Calculated properties

* Mo$_2$InGaO$_8$ (Imm2, No. 44), at 2.5 GPa: hybrid DFT (HSE06) largest spin moment on one atom 1.052 μB
* Fe$_7$InN$_2$ (Fm$\bar{3}$m, No. 225), under biaxial strain of +1.5% in the (001) plane, other dimensions fixed: HISS largest spin moment on one atom 3.083 μB
* RbVBr$_3$ (P6$_3$/mmc, No. 194): DFT-PBEsol largest spin moment on one atom 2.584 μB [experimental value: ordered moment = 1.53 μB (for V, neutron diffraction)]
* perovskite yttrium chromite, uniaxial [100] strain of +1.6%: hybrid DFT (HSE06) (remark: not the ground state) largest spin moment on one atom 2.842 μB [experimental value: unstrained YCrO3 (orthorhombic perovskite, Pnma): ordered moment = 2.45 μB (for Cr, 12 K, neutron powder diffraction)]
* iron(III) bromide (R$\bar{3}$, No. 148): rVV10 (remark: not the ground state) largest spin moment on one atom 3.796 μB [experimental value: ordered moment = 4.9 μB (single crystal, for Fe, 4.8 K, single-crystal neutron diffraction)]
* HoTlSe2 (R-3m): HISS largest spin moment on one atom 3.995 μB
* NiAg$_2$Mn$_2$O$_6$ (R3, No. 146), at 2 GPa: hybrid DFT (HSE06) largest spin moment on one atom 2.986 μB
* CrPtF$_6$ (P$\bar{3}$1c, No. 163), in the unit cell of CoPtF$_6$: hybrid DFT (HSE06) largest spin moment on one atom 2.895 μB
* Mg$_2$MnTeO$_6$ (P1, No. 1), collinear up-up-down state: DFT (r2SCAN) largest spin moment on one atom 4.477 μB, energy relative to the parallel start -11.66 meV per Mn atom
* Cs$_4$RhO$_4$ (C2/m, No. 12): DFT (r2SCAN) largest spin moment on one atom 1.629 μB
* NaFeH$_3$ (P6$_3$/mmc, No. 194), 90° spin spiral: DFT (r2SCAN) (remark: doubtful: the result may have an error that comes from the set-up or the analysis) largest spin moment on one atom 1.567 μB
* LiSc$_2$OsO$_6$ (P2$_1$/c, No. 14): r²SCAN-L largest spin moment on one atom 1.981 μB
* iron palladium (Pm$\bar{3}$m, No. 221): vdW-DF-cx (remark: not the ground state) largest spin moment on one atom 3.019 μB [experimental value: FePd (CuAuI type, P4/mmm): ordered moment = 2.85 μB (for Fe)]
* Tl$_2$FeSe$_2$ (Ibam, No. 72), in the unit cell of K$_2$FeSe$_2$: HLE16 largest spin moment on one atom 3.352 μB
* CmCl$_3$ (P6$_3$/m, No. 176): hybrid DFT (HSE06) largest spin moment on one atom 6.782 μB
* KCrF$_2$Cl$_2$ (P4/mmm, No. 123), in the unit cell of KTiF$_2$Cl$_2$: vdW-DF-cx largest spin moment on one atom 2.761 μB